Simulation summary

* Ba3 K1 O6 Ta1 [R-3c, rhombohedral]: r²SCAN cell volume per atom 17.4 Å3/atom
* Li1 O12 Sr9 Tl5 [P31m, trigonal]: r²SCAN+rVV10 cell volume per atom 18.6 Å3/atom
* chromium diarsenide [C2/m, monoclinic], no spin: r²SCAN cell volume per atom 15.1 Å3/atom
* Bi4W3O15 [Ima2]: r²SCAN cell volume per atom 13.8 Å3/atom
* RhGe [Pnma]: revTPSS cell volume per atom 14.7 Å3/atom; vs measured: volume 15.01 Å³/atom (diffraction)
* Cs3 Pd6 Se8 [Amm2, orthorhombic]: r²SCAN cell volume per atom 30.9 Å3/atom
* Cu3 O4 Rb2 [I4/mmm, tetragonal]: r²SCAN+U+rVV10 cell volume per atom 16.9 Å3/atom
* La2 Os3 Rh1 [P63/mmc, hexagonal]: LDA cell volume per atom 18.4 Å3/atom
* Ir1 Mn1 Se1 [F-43m, cubic]: r²SCAN cell volume per atom 17.6 Å3/atom
* Ba2 Ir1 O6 [Fm-3m, cubic]: r²SCAN cell volume per atom 15.2 Å3/atom
* Hf2Ta4Rh5Ir2Sb7 [P1]: r²SCAN cell volume per atom 20.7 Å3/atom
* Mo2 Re1 Si6 [Fmmm, orthorhombic]: r²SCAN cell volume per atom 13.2 Å3/atom